When unstrained ZnSe (F-43m) is measured, the volume is 22.55 Å³/atom (diffraction). Within GGA-PBEsol, ZnSe (zinc monoselenide) in R3m (ε_biax = +2% in the (0001) plane) is found to have an atomic volume of 23.0 Å^3/atom.